Compound	Space group	System	Functional	Remark	Result	observed
lanthanum niobium selenide LaNbSe₄	I4₁/a, No. 88	-	evGW@r2SCAN	-	calculated direct gap E_g,dir 2.078 eV	-
SiGe	P4̄m2, No. 115	-	PET-OMAD-S (machine-learned potential)	-	ΔE_f 0.01 eV/atom	-
KHS	I4/m	-	r2SCAN-L	-	volume 20.0 Å^3/atom	-
orthorhombic AgCNS	Pnnm, No. 58	(001)-plane biaxial strain: -1%	TM	doubtful: it relaxed to a cell whose proportions differ from the given one's by over 8%	volume 18.2 Å^3/atom	unstrained AgCNS (Pnnm): volume 20.16 Å³/atom (diffraction)